First-principles data

Ga4Ni4La3 [I-43m] | r²SCAN | bulk elastic modulus: 96 GPa
Ti2TaSn [Fm-3m] | r²SCAN | bulk elastic modulus: 133 GPa
FeNb4P [P4/mcc] | GGA-PBEsol | bulk elastic modulus: 210 GPa
CaLiAs [Pnma] | r2SCAN+rVV10 | bulk elastic modulus: 47 GPa
Ti2VPt5 [P4/mmm] | r²SCAN | bulk elastic modulus: 221 GPa
BaAlO4B [P-6] | r2SCAN+rVV10 | bulk elastic modulus: 134 GPa
V2ScO6 [Cm] | r2SCAN+U | bulk elastic modulus: 47 GPa
CaNaBr3 [R-3] | r²SCAN | bulk elastic modulus: 21 GPa
Nb4Sr4O11 [P4/mmm] | r²SCAN | bulk elastic modulus: 166 GPa
Cs2Te [Fm-3m] | r2SCAN+rVV10 | bulk elastic modulus: 12 GPa
CrSc3Mg2S8 [R-3m] | r²SCAN | bulk elastic modulus: 77 GPa
CaCoIn5 [P4/mmm] | GGA-PBEsol | bulk elastic modulus: 63 GPa
ilmenite-type MnCoO3 | r²SCAN | bulk elastic modulus: 204 GPa
Cu4Hf3 [I4/mmm] | r²SCAN | bulk elastic modulus: 141 GPa
V2NiTe2O10 [P-1] | r2SCAN+U | bulk elastic modulus: 68 GPa
SnCa3 [Pm-3m] | r²SCAN | bulk elastic modulus: 32 GPa
V3NbO8 [Cm] | r²SCAN | bulk elastic modulus: 170 GPa
GaSiO3 [P-31m] | r²SCAN | bulk elastic modulus: 158 GPa
Fe5ZrSi3 [P63/m] | r²SCAN | bulk elastic modulus: 149 GPa
ceria (ceric oxide) | r²SCAN | bulk elastic modulus: 192 GPa [measured: bulk modulus = 220 GPa (fluorite)]
InBiTe [Pnma] | r2SCAN+rVV10 | bulk elastic modulus: 25 GPa
bismuth orthosilicate (Bi4Si3O12) [I-43d] | r2SCAN+rVV10 | bulk elastic modulus: 73 GPa
LaZrTa3O11 [C2] | r²SCAN | bulk elastic modulus: 173 GPa
HoGaO3 [Pnma] | r²SCAN | bulk elastic modulus: 206 GPa
Cu3Au-type Mn3Sb | r²SCAN | bulk elastic modulus: 70 GPa
Cu3Ru4O12 [Im-3] | r²SCAN | bulk elastic modulus: 241 GPa
wurtzite ZnO [P63mc] | r2SCAN+rVV10 | bulk elastic modulus: 154 GPa [measured: bulk modulus = 139.9 GPa (ultrasonics)]
Co2La2O3S2 [I4/mmm] | r²SCAN | bulk elastic modulus: 98 GPa
Ga3Fe2Mn4 [I4/mmm] | r²SCAN | bulk elastic modulus: 103 GPa
BaTe2O6 [Cmcm] | r2SCAN+U | bulk elastic modulus: 87 GPa [measured: bulk modulus = 88 GPa (synchrotron X-ray diffraction in a diamond-anvil cell)]
MnMgGe [P4/nmm] | r²SCAN | bulk elastic modulus: 67 GPa
PtNiMn2Sb2 [R3m] | r²SCAN | bulk elastic modulus: 114 GPa